Formula	Symmetry	System	Method	Volume per atom [Å^3/atom]	lab value
CrVO4-type indium(III) phosphate	Cmcm	no spin	HSE	12.3	InPO4 (Cmcm): volume 11.75 Å³/atom (diffraction)
monoclinic Ba8Bi16O47S	Cm	-	HSEsol	17.0	-
tetragonal Pd2Sb (palladium antimonide)	I4/mmm	-	r²SCAN	17.3	-
trigonal Li-Ag-Cd compound Li9AgCd2	P-3m1	-	GGA-PBEsol	17.2	-
orthorhombic K2PdO2 (potassium palladium oxide)	Immm	-	r²SCAN	16.1	-
trigonal CuTa2S4 (copper tantalum sulfide)	P3m1	-	optB86b-vdW	17.6	-
orthorhombic Y-Sc-Al compound YScAl	Cmcm	-	r²SCAN	24.0	-
trigonal CsK2Ho(PO4)2	P-3m1	-	r2SCAN+rVV10	15.4	volume 16.04 Å³/atom (293 K, diffraction)
hexagonal ZrMoN2 (zirconium molybdenum nitride)	P6_3/mmc	-	r²SCAN	10.9	-
CuAu-ordered InGaSb2	P-4m2	-	r2SCAN+rVV10	31.6	-
orthorhombic K2SiP2	Ibam	-	r2SCAN+rVV10	26.6	-
orthorhombic ordered Ta0.5Nb0.5W	Immm	-	r²SCAN	16.7	-
MgCd2Se3	Cmc21	-	r²SCAN	28.0	-
tetragonal Ag4TiS4 (silver titanium sulfide)	I-42m	-	r2SCAN+rVV10	20.3	-
paraelectric thiourea (CH4N2S)	-	-	r2SCAN+rVV10	10.4	volume 11.27 Å³/atom (diffraction)
FeSbS	P21/c	-	r2SCAN+rVV10	16.3	volume 16.59 Å³/atom (diffraction)
Ni40B16P	P1	no spin	r²SCAN	9.1	-
tetragonal Ni5GeP	P4/mmm	-	r²SCAN	11.3	-
BaCuSb2	P4/nmm	-	r2SCAN+rVV10	28.6	-
orthorhombic IrTeI	Pmmn	-	r2SCAN+rVV10	28.6	-
SrGa2Ge2O8	C2/c	-	r²SCAN	15.0	SrGa2Ge2O8 (P21/c): volume 14.68 Å³/atom (diffraction)
hexagonal Li-Ba-Cu compound LiBa2Cu	P6_3/mmc	-	r2SCAN+rVV10	38.8	-
monoclinic BiNb3O9 (bismuth niobium oxide)	P2_1/m	-	r²SCAN	12.9	-
tetragonal Zr2AuSb3 (zirconium gold antimonide)	P-4m2	-	r2SCAN+rVV10	22.8	-